Simulation summary

With r2SCAN, we obtain for Y₁₁Mg₉Ni₄ (Cmmm) a volume of 24 Å³/atom.

Calculations on TiSn₂O₆ (P4₂/mnm) with r2SCANh yield a calculated band gap of 3.2 eV.

With Eliashberg theory (on r2SCAN's linear response, with PBEsol's spin-orbit correction), we obtain for Y₂Bi₂O (C2/m) a thermodynamic critical field at 0 K of 0 mT.

Calculations on Pr₂PdSi₃ (P6/mmm) with r2SCAN yield a volume of 21 Å³/atom.

As measured, Ru2Si (Pnma) has a density of 9.749 g/cm³ (X-ray). Calculations on Ru₂Si (Pnma) with LDA yield a density of 10.09 g/cm³, an energy above competing phases of 51 meV/atom and a states at Fermi level of 0.72 per eV per atom.

With r2SCAN, from the Fermi surface, we obtain for NbNi5Cu2 (I4/mmm) a mean plasma frequency of 3.27 eV.

In the lab, HfSiO4 (I41/amd) shows a formation enthalpy of -2050 kJ/mol (powder, 298 K, drop solution calorimetry). With r2SCAN0, we obtain for zircon-type hafnium orthosilicate an energy of formation of -3.5 eV/atom.

Calculations on YGaTeO₆ (P-31c) with HSE06 yield an energy of formation of -2.1 eV/atom.

With r2SCAN, we obtain for Y₂B₄C (Pbam) an energy of formation of -0.5 eV/atom.

With r2SCAN, we obtain for ZnInON (P3m1) a net moment of 0.0 μB/atom.

With PBEsol, we obtain for CdInPS (R3m) (temperature: 300) a lattice thermal conductivity in its best direction at 300 K by the Boltzmann equation in PBEsol of 18.25 W/(m K), a mean lattice thermal conductivity with one isotope of each element at 300 K by the Boltzmann equation in PBEsol of 18.44 W/(m K), a share of the heat-carrying phonons' scattering that is by four-phonon collisions at 300 K by the Boltzmann equation in PBEsol of 27.2 %, a free path beyond which half of the heat is carried at 300 K by the Boltzmann equation in PBEsol of 235.1 nm, a lattice thermal conductivity along a at 300 K by the Boltzmann equation in PBEsol of 18.25 W/(m K) and a lattice thermal conductivity along b at 300 K by the Boltzmann equation in PBEsol of 18.25 W/(m K).

Calculations on CdZnS2 (Pmn21) with r2SCAN+rVV10 yield a volume of 22 Å³/atom.

With r2SCAN, we obtain for ordered ZrGe₀.₂₅Si₀.₇₅ (P2₁/m) a net moment of 0.0 μB/atom.

With derived from displacements and Berry phases for the dielectric response (r2SCAN), we obtain for CuMg₂V₂O₈ (P2₁/c) a lowest polar vibration of 129 cm⁻¹.

With Boltzmann equation in r2SCAN+rVV10, we obtain for CsCu₃TiSe₄ (P2₁/m) a share of the lattice thermal conductivity that is tunnelling between modes in r2SCAN with dispersion forces at 300 K of 18.8 %, a ratio of the best direction's lattice thermal conductivity to the worst's at 300 K by the Boltzmann equation in r2SCAN of 2.80, a lattice thermal conductivity in its worst direction at 300 K by the Boltzmann equation in r2SCAN of 0.37 W/(m K), a mean width of the phonons, as a share of their frequency, in r2SCAN with dispersion forces at 300 K of 7.1 % and a mean lattice thermal conductivity at 300 K by the Boltzmann equation in r2SCAN of 0.68 W/(m K).

With HSE06, we obtain for gadolinium oxynitrate (Aem2) an energy of formation of -1.7 eV/atom.

Calculations on GeAs2 (Pbam) with r2SCAN+rVV10 yield a net moment of 0.0 μB/atom.

Calculations on D1a WNi₄ with r2SCAN, for the best-conducting or the mean polarisation (remark: above a zero of ε1 at 0.82 eV that is too damped to count) yield an energy of the lowest plasmon for the best-conducting or the mean polarisation of 15.16 eV.

Calculations on Ti4CN3 (R-3m) with anisotropic Eliashberg theory in r2SCAN yield a superconducting temperature by anisotropic Eliashberg theory in r2SCAN of 6.4 K.

With r2SCAN+U with the gap of VASP's G0W0@r2SCAN, with independent particles, we obtain for NiMnIn₂O₆ (P2₁/c) (gap: G0W0, wavelength: 248, period: 100, width: 30, height: 150) a film's refractive index n at 248 nm of 2.32 and a film's extinction coefficient k at 248 nm of 1.11.

Calculations on Ba₂AlV₂F₁₁ (P3₂) with r2SCAN+U yield a density of 4.57 g/cm³ and an energy above competing phases of 44 meV/atom.

Calculations on Ta₃W₂Os (P-3m1) with r2SCAN yield a volume of 16 Å³/atom.

With r2SCAN+rVV10, we obtain for Hf₅Bi₄ (P6₃/mcm) a shear modulus of 37 GPa and a Young's modulus of 98 GPa.

Calculations on the (111) surface of CsLiCrO4 (F-43m) (no spin) with r2SCAN (remark: may be polar) yield a surface energy of 0.5 J/m2.

With r2SCAN, we obtain for titanium monoarsenide (Fm-3m) a shear modulus of 73 GPa and a Young's modulus of 181 GPa.

In experiments on BaLa2ZnO5 (I4/mcm), the optical gap is 4.7 eV (roughly, from a Tauc plot for an indirect gap, at an unstated temperature, by diffuse reflectance, on a powder). Calculations on BaLa2ZnO5 (I4/mcm) with r2SCAN yield a calculated band gap of 3.6 eV.

Calculations on KScP₄O₁₂ (C2/c) with HSE06 yield a calculated band gap of 6.6 eV.

With RPBE, we obtain for the Pt₂Ge₃(001) surface (Pnma) an adsorption energy of N2 by RPBE of -0.01 eV.

With r2SCANh, we obtain for Li3Sb2(BO3)3 (P21/c) a static permittivity of 22.

Calculations on the Sn₂As₂Te₅(0001) surface (P-3m1) with r2SCAN+rVV10 yield an ionization energy of 5.0 eV.

Calculations on MgBe₂ (P6/mmm) with r2SCAN yield a spin polarisation of the current, negative for the minority spin of 0.00 %, a lowest plasma frequency of any direction of 6.68 eV, a highest plasma frequency of any direction of 8.09 eV, a resistivity times mean free path of 9.6 10⁻¹⁶ Ω m², a resistivity times mean free path, along the best axis of 8.2 10⁻¹⁶ Ω m² and a resistivity times mean free path, along the worst axis of 10.5 10⁻¹⁶ Ω m².

With r2SCAN, we obtain for the (011) surface of CaGa2Te4 (Cccm) a surface energy of 0.2 J/m2.